Calculated properties

| Compound | Symmetry | System | Method | Remark | Calculated bandgap energy [eV] | experiment |
|---|---|---|---|---|---|---|
| Bi4GeTe7 | P-3m1 | r2SCAN+rVV10 optimized structure | evGW0 | - | 0.99 | band gap 0.22 eV (0 K, intrinsic conductivity against temperature) |
| copper cobalt tin sulphide (Cu2CoSnS4) | I-42m | - | optB86b-vdW | - | 0.00 | - |
| beta-Bi2Mo2O9 | - | - | PBE+D3 | D3 may have made this false | 2.67 | optical gap 2.7 eV (direct transition assumed, diffuse reflectance Tauc plot) |
| silver gold telluride AgAuTe4 | P2/c | - | revPBE | - | 0.00 | band gap 0 eV (metallic, no gap) |
| rocksalt sodium fluoride | - | - | HSE06 | - | 8.47 | band gap 11.6 eV (NaCl structure) |
| barium tin sulfide BaSn2S5 | Pccn | r2SCAN+rVV10 optimized structure | LC-ωPBE | - | 7.25 | BaSn2S5 (orthorhombic): band gap 2.35 eV (single crystal, approximate value) |
| cubic perovskite caesium calcium chloride | Pm-3m | r2SCAN+rVV10 optimized structure | G0W0@r2SCAN | - | 8.58 | - |
| KH3Se2O6 | Pbcn | on the r2SCAN+rVV10 structure | HISS | - | 6.85 | optical gap 4.9 eV (single crystal, 298 K, approximate value, optical absorption edge) |
| trigonal strontium digermanide | - | at the r2SCAN geometry | PBEsol-1/2 | - | 0.00 | - |
| caesium triborate (CsB3O5) | P2_12_12_1 | - | HSE06+D3 | - | 7.35 | optical gap 7.42 eV (absorption edge) |
| bismuth orthotantalate (BiTaO4) | Pnna | - | SCAN | - | 3.38 | BiTaO4 (phase not stated): band gap 2.7 eV |
| pyrite-type osmium ditelluride | - | - | vdW-DF2 | - | 0.00 | - |
| alpha-gallium mononitride | - | - | r2SCAN0 | - | 4.33 | band gap 3.39 eV (2H, 300 K) |
| corrosive sublimate (HgCl2) | Pnma | r2SCAN+rVV10 optimized structure | LC-ωPBE | - | 9.64 | optical gap 4.45 eV (300 K, optical absorption edge) |
| LaCuOTe | P4/nmm | - | r2SCAN0 | - | 3.19 | band gap 2.29 eV (powder, 293 K, diffuse reflectance) |
| FeCr2O4 | Fd-3m | - | r2SCANh | - | 2.22 | FeCr2O4 (Fddd): band gap 2.5 eV (single crystal, 10 K, optical conductivity onset from reflectivity) |
| Na2Ti6O13 | C2/m | - | B3LYP | - | 4.86 | band gap 3.5 eV (powder) |
| Rb5Li6B11O22 | C2 | - | HSEsol | - | 6.06 | - |
| melilite-type Sr2CdGe2OS6 | - | at the r2SCAN geometry | DD-r2SCANH with spin-orbit coupling | - | 4.41 | band gap 3.13 eV (powder, 295 K, diffuse reflectance) |
| bismuth copper selenium oxide (BiCuOSe) | P4/nmm | at the r2SCAN geometry | r2SCAN0 | - | 1.96 | band gap 0.82 eV (powder, infrared diffuse reflectance) |
| ceria (ceric oxide) | - | - | B3LYP | - | 3.71 | band gap 3.2 eV (cubic) |
| thallium bismuth disulfide (TlBiS2) | R-3m | - | AM05 | - | 0.35 | band gap 0.4 eV |
| mullite-type BiMn2O5 | - | - | PBE0 | - | 3.65 | band gap 1.2 eV (approximate value) |
| marcasite-type osmium diantimonide | - | at the r2SCAN geometry | HLE17 | - | 0.37 | band gap 0.2 eV |